| Crystal | Space group | System | Theory | Remark | Result | measured |
|---|---|---|---|---|---|---|
| Cu2ZnSnS4 | I-4 | - | evGW0@r²SCAN | - | calculated Eg^dir 1.017 eV | - |
| CdSe | R-3m | - | BEEF-vdW | doubtful: it relaxed to a cell whose proportions differ from the given one's by over 8% | calculated Eg^dir 0.821 eV | CdSe (hexagonal, P63mc): band gap 1.74 eV |
| BaSrPb4Te6 | C2/m | -1.2% uniaxial strain along [010] | HISS+SOC | doubtful: the step to a band edge, which was taken from another method's bands, may not hold here | calculated Eg^dir 1.061 eV | - |
| KCaAt3 | P63/mmc | - | r2SCAN | - | calculated Eg^dir 2.885 eV | - |
| BaSrSeSO8 | P3m1 | +1% biaxial strain in the (10-10) plane | HSE06 | - | calculated Eg^dir 6.166 eV | - |
| AlSb | F-43m | -2% biaxial strain in the (111) plane | r2SCAN | - | calculated Eg^dir 2.075 eV | unstrained AlSb (F-43m): smallest direct gap 2.3 eV |
| AlB4N5 | I-4m2 | +2% uniaxial strain along [110], other dimensions held | HSE06 | - | calculated Eg^dir 4.992 eV | - |
| Li3As | Pm-3n | on the lattice of Li3P | LDA | - | calculated Eg^dir 0.888 eV | - |
| K2Li4PSb | Pmm2 | - | HISS+SOC | - | calculated Eg^dir 1.556 eV; hole effective mass (harmonic mean over directions) 0.420 m0; arithmetic mean of the Voigt and Reuss shear moduli 12.85 GPa; VRH Young's modulus 31.95 GPa; Hill-averaged Poisson ratio 0.243; isotropic aggregate VP 4.162 km/s | - |
| filled β-cristobalite-type CsTaN2 | - | - | N12-SX | - | calculated Eg^dir 3.278 eV | band gap 2.2 eV (powder, diffuse reflectance) |
| CsRbAl2S4 | C2 | -3% uniaxial strain along [010], other dimensions held | PBEsol | - | calculated Eg^dir 3.422 eV | - |
| Cu3AgCl4 | I-42m | +1.6% biaxial strain in the (001) plane | evGW@r²SCAN | - | calculated Eg^dir 2.222 eV | - |